First-principles data

Ni6Pd2Sn3Sb (Pmm2), uniaxial strain ∥ [001]: +1%, transverse dimensions constant; HSE06 hybrid DFT; theoretical band gap: 0.00 eV
K2CaSnO4 (P2/m); r²SCAN+D3(BJ); theoretical band gap: 2.62 eV
C10H10I2CdN6O2 (P-1); HSE06+D3(BJ); theoretical band gap: 2.75 eV
PtCuO2 (P2/m); PBE0; theoretical band gap: 2.12 eV
Ru4IrCo (P3m1), uniaxial strain ∥ [11-20]: -2.4%, transverse dimensions constant; r2SCAN meta-GGA; theoretical band gap: 0.00 eV
Hf2TiSSe5 (P3m1), (0001) biaxial strain, ε = +1%; DFT-LDA (remark: doubtful: the gap is so narrow that the bands may be crossed or inverted); theoretical band gap: 0.05 eV
TiW5Al2 (P-4m2); AM05; theoretical band gap: 0.00 eV
Sr2CuGaO3S (P4/nmm); MGGAC; theoretical band gap: 1.52 eV; vs expt.: band gap 2.43 eV (powder, diffuse reflectance)